Simulation summary

formula, space group, case, functional, mean atomic volume [Å³/atom], experiment
Ti3ZrHf2H6, Pm, +1.2% axial strain in the [001] direction, SevenNet-0 (machine-learned potential), 11.4, -
MgGeSi2P4, I-4, -, DFT-LDA, 19.7, -
Cd6S3SeTe2, P3m1, +4.5% isotropic strain within the (0001) plane, DFT (PBE), 31.4, -
ZnCuF3, Cmcm, at 16 GPa, DFT (PBE), 10.1, -
fluorite-type purple gold, -, at 3 GPa, DFT (PBEsol), 17.6, AuAl2 (Fm-3m) at ambient pressure: volume 18.00 Å³/atom (diffraction)
Fe4O3F5, Cmcm, -, PBE+U, 11.7, -
Cd2SeTe, R-3m, -, PET-OMAD-S (machine-learned potential), 24.6, -
MoReS2Te2, P3m1, -, optB88-vdW, 21.6, -